KP₃Si₂ [C2/c, No. 15]; BEEF-vdW; atomic volume: 23 Å^3/atom [lab value: volume 22.44 Å³/atom (296 K, diffraction)]
rhombohedral CsGeI₃, geometry optimized at the r²SCAN+rVV10 level; r2SCAN+rVV10 with independent particles and HSE06's gap, where absorption reaches 1 per μm; calculated optical gap: 1.19 eV [lab value: band gap 1.51 eV (20 K, band-edge photoluminescence peak)]
delafossite CuLaO₂; rVV10; calculated direct band gap: 2.46 eV
hemimorphite (Zn₄Si₂O₇(OH)₂·H₂O); B3LYP; isotropic modulus of rigidity: 27.9 GPa; polycrystalline elastic modulus E: 75.2 GPa; isotropic Poisson's ratio: 0.349; C11: 114 GPa; C12: 81.1 GPa; C13: 51.2 GPa [lab value: shear modulus 27 GPa (hemimorphite, single crystal, 298 K, Voigt-Reuss-Hill average from single-crystal moduli, Brillouin spectroscopy), Poisson's ratio 0.345 (single crystal, Brillouin scattering)]
α-GeSe [Pnma, No. 62]; DFT (PBE); ε(0): 22
Mn₃O₈Ta₂ [I4₁/a, No. 88]; BLYP; enthalpy of formation: -2.3 eV atom⁻¹
EuF₂ [Fm3̄m, No. 225]; DFT (r2SCAN); enthalpy of formation: -4.1 eV atom⁻¹ [lab value: formation enthalpy -1188 kJ/mol]
ClF₆Na₃Sn₂ [R3̄c, No. 167]; rVV10; atomic volume: 17 Å^3/atom
crednerite CuMnO₂, structure optimized with r2SCAN+U; LC-ωPBE; calculated band gap: 7.1 eV
ottemannite S₃Sn₂; LAK; calculated band gap: 1.3 eV [lab value: band gap 1.15 eV (powder, optical measurement)]
B₃Ca₄O₁₀Pr [Cm, No. 8]; RPBE; enthalpy of formation: -2.8 eV atom⁻¹
corundum-type Mg₄O₉Ta₂; B3LYP; calculated band gap: 6.3 eV
LuPrSe₃ [Cmcm, No. 63], geometry optimized at the r²SCAN+rVV10 level; CAM-B3LYP (remark: 4f levels left out); calculated band gap: 3.7 eV [lab value: optical gap 1.56 eV (at an unstated temperature, by diffuse reflectance)]
MoO₅V [P4/n, No. 85]; PBE+D3 (remark: D3 may have made this false); spin magnetic moment of V: 0.49 μB [lab value: ordered moment 0.41 μB (for V, 2 K, neutron powder diffraction)]
Ag2PdO2 [Immm]; r2SCANh; calculated band gap: 0.9 eV
marcasite-type As₂Ru; rVV10; calculated direct band gap: 0.74 eV
Ni2VGa [Fm-3m]; MS2; enthalpy of formation: -0.3 eV atom⁻¹
infinite-layer LaNiO₂; DFT (r2SCAN); bulk modulus: 160 GPa
alpha-LiO₄PZn; DFT (PBEsol) (remark: of the electrons alone, at long wavelengths); refraction index: 1.65; linear birefringence: 0.0120
CaN₂Si [Pbca, No. 61]; DFT (PBEsol); calculated band gap: 3.5 eV [lab value: optical gap 4.16 eV (orthorhombic, powder, diffuse reflection spectrum)]
diamond cubic Si; BEEF-vdW (remark: without LO-TO splitting); maximum zone-center phonon frequency (no LO-TO splitting): 510 cm-1 [lab value: highest zone-centre phonon 520.2 cm⁻¹ (diamond, single crystal, 298 K, Raman scattering)]
yellow ClIn; B3LYP (remark: it relaxed far from the starting structure); atomic volume: 37 Å^3/atom [lab value: volume 29.56 Å³/atom (diffraction)]
Ruddlesden–Popper O₇Sr₃Ti₂, single point on the r2SCAN geometry; LAK; calculated direct band gap: 2.80 eV
S₃TaTl [Pnma, No. 62]; DFT (PBE); unit-cell edge length a: 9.470 angstrom; lattice constant c: 14.701 angstrom [lab value: a = 9.228, b = 3.503, c = 14.209 Å (diffraction, on the paper's own axes)]